{"formula": "K2TeOF4", "sg": "#63", "xc": "CHGNet 0.3.0 (machine-learned potential)", "volume [Å³ per atom]": 19, "expt.": "volume 17.95 Å³/atom (diffraction)"}
{"formula": "SiGe", "sg": "Pmma", "xc": "GFN1-xTB (tight binding)", "volume [Å³ per atom]": 23}
{"formula": "hexagonal barium zirconium selenide", "xc": "PET-OMat-S (machine-learned potential)", "volume [Å³ per atom]": 29}
{"formula": "PtTe2 (platinum ditelluride)", "sg": "#164", "xc": "rev-vdW-DF2", "volume [Å³ per atom]": 26, "expt.": "volume 24.43 Å³/atom (diffraction)"}
{"formula": "HfTiRu2O8", "sg": "#10", "xc": "PET-MAD-S 1.6 (machine-learned potential)", "volume [Å³ per atom]": 11}
{"formula": "HfZr2NbSi4", "sg": "Pmmm", "xc": "PET-MAD-S 1.6 (machine-learned potential)", "volume [Å³ per atom]": 17}
{"formula": "wurtzite InSb", "sg": "P63mc", "xc": "WC", "volume [Å³ per atom]": 35, "expt.": "InSb (F-43m): volume 33.85 Å³/atom (diffraction)"}
{"formula": "Ge5C", "sg": "#189", "xc": "GFN1-xTB (tight binding)", "volume [Å³ per atom]": 20}
{"formula": "NbTi2W3N6", "sg": "#156", "xc": "MACE-MPA-0 (machine-learned potential)", "volume [Å³ per atom]": 10}
{"formula": "AgCuAl2", "sg": "#25", "case": "+1.5% strain applied along the [001] axis", "xc": "EAM (force field)", "remark": "doubtful: it relaxed to a cell whose proportions differ from the given one's by over 8%", "volume [Å³ per atom]": 16}
{"formula": "Ba3Ca", "sg": "#221", "xc": "PBE", "volume [Å³ per atom]": 59}
{"formula": "Ni4AuCuSn2", "sg": "#166", "xc": "revPBE", "volume [Å³ per atom]": 15}